Compound & Symmetry & Case & expt. & Theory & Result \\
\hline
Co3Ti3SiGe2 & P-62m, hexagonal & - & - & PET-OMat-S (machine-learned potential) & elastic constant C44 104.3 GPa \\
Pb5Sn2Si & P3m1, trigonal & - & - & PET-OMat-S (machine-learned potential) & elastic constant C44 9.29 GPa \\
Al6P5As & P3m1, trigonal & - & - & GFN1-xTB (tight binding) & elastic constant C44 29.16 GPa; Poisson's ratio (Hill average) 0.280; Vickers hardness (empirical estimate) 5.363 GPa; longitudinal speed of sound in a polycrystal 6.785 km/s; transverse speed of sound in a polycrystal 3.751 km/s; elastic Debye temperature 447.7 K \\
SnSi2 & I-4m2, tetragonal & same cell size and shape as GeSi2 & - & MACE-MPA-0 (machine-learned potential) & elastic constant C44 20.43 GPa; Poisson's ratio (Hill average) 0.444; longitudinal speed of sound in a polycrystal 6.073 km/s; transverse speed of sound in a polycrystal 1.931 km/s; elastic Debye temperature 236.2 K \\
AlNbHfC & P-3m1, trigonal & - & - & PET-OMat-S (machine-learned potential) & elastic constant C44 110.4 GPa; Poisson's ratio (Hill average) 0.216; longitudinal speed of sound in a polycrystal 5.832 km/s; transverse speed of sound in a polycrystal 3.510 km/s; elastic Debye temperature 461.0 K \\
cubic titanium(IV) carbide & - & - & C44 175 GPa (cubic, single crystal, 298 K), Poisson's ratio 0.182 (rock salt), longitudinal speed of sound 10.12 km/s (ceramic, ultrasonic pulse-echo), transverse speed of sound 6.1 km/s (ceramic, 96% dense, pulse-echo ultrasonic), Debye temperature 860 K (calorimetric) & DFT-LDA & elastic constant C44 183.8 GPa; Poisson's ratio (Hill average) 0.218; longitudinal speed of sound in a polycrystal 10.43 km/s; transverse speed of sound in a polycrystal 6.258 km/s; elastic Debye temperature 968.4 K \\
Ga7PAs5Sb & R3m, rhombohedral & - & - & GFN1-xTB (tight binding) & elastic constant C44 24.43 GPa; Poisson's ratio (Hill average) 0.300; Vickers hardness (empirical estimate) 4.029 GPa; longitudinal speed of sound in a polycrystal 4.358 km/s; transverse speed of sound in a polycrystal 2.330 km/s; elastic Debye temperature 266.8 K \\
wurtzite MgS & P63mc & - & - & PET-OMAD-S (machine-learned potential) & elastic constant C44 16.53 GPa \\
Cd6SSe2Te3 & P3m1 & - & - & Stillinger-Weber (force field) & elastic constant C44 23.28 GPa; Poisson's ratio (Hill average) 0.279; longitudinal speed of sound in a polycrystal 3.769 km/s; transverse speed of sound in a polycrystal 2.086 km/s; elastic Debye temperature 222.2 K \\
SnSi2C3 & P3m1, trigonal & - & - & PET-OMAD-S+D3(BJ) (machine-learned potential) & elastic constant C44 107.6 GPa \\
NbAs & I41md & - & Debye temperature 450 K (Weyl semimetal phase, single crystal, calorimetric, thermal relaxation calorimetry) & DFT (PBEsol) & elastic constant C44 75.92 GPa; Poisson's ratio (Hill average) 0.282; longitudinal speed of sound in a polycrystal 5.969 km/s; transverse speed of sound in a polycrystal 3.289 km/s; elastic Debye temperature 421.4 K \\
Ag & Fm-3m & - & C44 46.1 GPa (A1, single crystal, 298 K, adiabatic), Poisson's ratio 0.37 (fcc, 298 K), longitudinal speed of sound 3.65 km/s (polycrystal, 295 K), transverse speed of sound 1590 m/s (from measured elastic properties), Debye temperature 216 K (single crystal, from elastic constants, from literature single-crystal elastic constants) & revPBE & elastic constant C44 37.31 GPa; Poisson's ratio (Hill average) 0.357; longitudinal speed of sound in a polycrystal 3.392 km/s; transverse speed of sound in a polycrystal 1.597 km/s; elastic Debye temperature 202.5 K \\
Ni3Pd3CoMn & P-4m2, tetragonal & - & - & PET-OMat-S (machine-learned potential) & elastic constant C44 94.96 GPa; Poisson's ratio (Hill average) 0.305; longitudinal speed of sound in a polycrystal 5.031 km/s; transverse speed of sound in a polycrystal 2.664 km/s; elastic Debye temperature 377.6 K \\
magnesium tin nitride & P3m1, trigonal & same cell size and shape as MgGeN2 & - & PET-OMat-S (machine-learned potential) & elastic constant C44 33.53 GPa; Poisson's ratio (Hill average) 0.393; longitudinal speed of sound in a polycrystal 7.032 km/s; transverse speed of sound in a polycrystal 2.959 km/s; elastic Debye temperature 431.1 K \\
Pb4PtRh & I422, tetragonal & - & - & PET-OMAD-S (machine-learned potential) & elastic constant C44 18.21 GPa; Poisson's ratio (Hill average) 0.365; longitudinal speed of sound in a polycrystal 2.895 km/s; transverse speed of sound in a polycrystal 1.334 km/s; elastic Debye temperature 158.8 K \\
Al10TaW & P312, trigonal & - & - & PET-OMat-S (machine-learned potential) & elastic constant C44 104.0 GPa \\
aluminium & - & - & C44 28.5 GPa (fcc) & DFT (PBEsol) & elastic constant C44 39.93 GPa \\
wurtzite cadmium(II) telluride & P6_3mc, hexagonal & - & CdTe (sphalerite, F-43m): Debye temperature 163 K (0 K); CdTe (zincblende, F-43m): Poisson's ratio 0.41, longitudinal speed of sound 3.35 km/s, transverse speed of sound 1.7 km/s (300 K) & DFT (PBE) & elastic constant C44 10.85 GPa; Poisson's ratio (Hill average) 0.339; longitudinal speed of sound in a polycrystal 3.108 km/s; transverse speed of sound in a polycrystal 1.535 km/s; elastic Debye temperature 154.5 K \\
Sn2Ir & Fm-3m, cubic & - & - & DFT (PBE) & elastic constant C44 30.82 GPa \\
GaInBi2O6 & P-6m2, hexagonal & - & - & SevenNet-0 (machine-learned potential) & elastic constant C44 61.79 GPa; Poisson's ratio (Hill average) 0.374; longitudinal speed of sound in a polycrystal 4.919 km/s; transverse speed of sound in a polycrystal 2.204 km/s; elastic Debye temperature 301.5 K \\
Zn2HgCdTe4 & R3m, rhombohedral & - & - & Stillinger-Weber (force field) & elastic constant C44 15.21 GPa \\
Al2Ti8C3N3 & P-3m1, trigonal & - & - & MACE-MPA-0 (machine-learned potential) & elastic constant C44 132.6 GPa \\
Al5InN5As & P3m1, trigonal & - & - & MACE-MPA-0 (machine-learned potential) & elastic constant C44 36.89 GPa \\
Y4P2S3 & P-6m2, hexagonal & - & - & MACE-MPA-0 (machine-learned potential) & elastic constant C44 18.88 GPa; Poisson's ratio (Hill average) 0.339; longitudinal speed of sound in a polycrystal 5.218 km/s; transverse speed of sound in a polycrystal 2.576 km/s; elastic Debye temperature 294.5 K \\
Hg2ZnSTe2 & P3m1 & on the lattice of Cd2ZnSTe2 & - & MACE-MPA-0+D3(BJ) (machine-learned potential) & elastic constant C44 7.22 GPa; Poisson's ratio (Hill average) 0.412; longitudinal speed of sound in a polycrystal 2.746 km/s; transverse speed of sound in a polycrystal 1.063 km/s; elastic Debye temperature 115.8 K \\
Sn2NiAu & P-31m, trigonal & - & - & MACE-MPA-0 (machine-learned potential) & elastic constant C44 31.83 GPa; Poisson's ratio (Hill average) 0.349; longitudinal speed of sound in a polycrystal 3.556 km/s; transverse speed of sound in a polycrystal 1.712 km/s; elastic Debye temperature 208.7 K \\
AlRuNb4C2 & P-3m1, trigonal & - & - & PET-OMAD-S (machine-learned potential) & elastic constant C44 69.82 GPa; Poisson's ratio (Hill average) 0.294; longitudinal speed of sound in a polycrystal 6.424 km/s; transverse speed of sound in a polycrystal 3.468 km/s; elastic Debye temperature 479.0 K \\
Ge7S2Se5 & R-3m, rhombohedral & - & - & MACE-MPA-0 (machine-learned potential) & elastic constant C44 53.19 GPa \\
Ru6MoNb & P-6m2, hexagonal & - & - & MACE-MPA-0 (machine-learned potential) & elastic constant C44 113.4 GPa \\
Zn2SeTe & P3m1, trigonal & - & - & Stillinger-Weber (force field) & elastic constant C44 28.31 GPa \\
Li2S & Fm-3m & on the lattice of Li2Se & - & DFT (PBE) & elastic constant C44 20.44 GPa; Poisson's ratio (Hill average) 0.097; longitudinal speed of sound in a polycrystal 6.124 km/s; transverse speed of sound in a polycrystal 4.091 km/s; elastic Debye temperature 507.3 K \\
rock salt hafnium(III) nitride & Fm-3m, cubic & - & C44 150 GPa (rock salt), Poisson's ratio 0.25 (cubic), Debye temperature 291 K (NaCl type, 298 K, diffraction, X-ray Debye-Waller factors) & DFT (PBEsol) & elastic constant C44 123.5 GPa; Poisson's ratio (Hill average) 0.257; longitudinal speed of sound in a polycrystal 6.074 km/s; transverse speed of sound in a polycrystal 3.475 km/s; elastic Debye temperature 512.0 K \\